According to DFT-r2SCAN, triclinic Si6C4SnGe in No. 1 has a formation energy per atom of 0.26 eV per atom.
According to vdW-DF, T2-Ta5B2Si (remark: doubtful: it includes the strain energy of another functional's geometry) has a formation energy per atom of -0.60 eV per atom.
At the DFT-PBE level, Sc2Mn2N3Cl3 in P-6m2 shows a formation energy per atom of -0.83 eV per atom.
According to SevenNet-l3i5 (machine-learned potential), orthorhombic Mg2Zn3O5 in No. 44 has a formation energy per atom of -1.91 eV per atom.
Measurements on Ge3N4 (phase not stated) find a formation enthalpy of -65.3 kJ/mol (298 K). According to r²SCAN+D3(BJ), cubic germanium nitride (Ge3N4) in No. 220 (remark: doubtful: it includes the strain energy of another functional's geometry) has a formation energy per atom of -0.17 eV per atom.
In the lab, Cr3C2 (Pnma) shows a formation enthalpy of -85.4 kJ/mol (298 K). At the DFT-PBE level, orthorhombic chrome carbide shows a formation energy per atom of -0.17 eV per atom.
According to DFT-PBEsol, cubic Pr2CoTiO6 in No. 225 has a formation energy per atom of -2.77 eV per atom.
According to DFT-r2SCAN, orthorhombic HfZrTiN3 in No. 44 (remark: doubtful: it includes the strain energy of another functional's geometry) has a formation energy per atom of -1.95 eV per atom.
At the DFT-PBEsol level, orthorhombic KInSTe in No. 25 shows a formation energy per atom of -0.67 eV per atom.
At the DFT (LDA) level, trigonal TaWS2Se2 in No. 156 shows a formation energy per atom of -0.90 eV per atom.
As measured, PdIn (Pm-3m) has a formation enthalpy of -122.8 kJ/mol (powder, 320 K, liquid-tin solution calorimetry). At the DFT-PBE level, B2 PdIn shows a formation energy per atom of -0.49 eV per atom.
According to DFT-PBE, cubic MnNi2P in No. 225 has a formation energy per atom of -0.20 eV per atom.
At the vdW-DF-cx level, ScInN2 in R-3m (remark: doubtful: it includes the strain energy of another functional's geometry) shows a formation energy per atom of -1.23 eV per atom.
At the DFT-PBE level, Ti13Cr8Al9 in R3m shows a formation energy per atom of -0.12 eV per atom.
According to MACE-MPA-0 (machine-learned potential), rhombohedral HfWCGe in No. 160 has a formation energy per atom of -0.39 eV per atom.
According to DFT-r2SCAN, orthorhombic Ca2Co2O5 in No. 55 has a formation energy per atom of -2.08 eV per atom.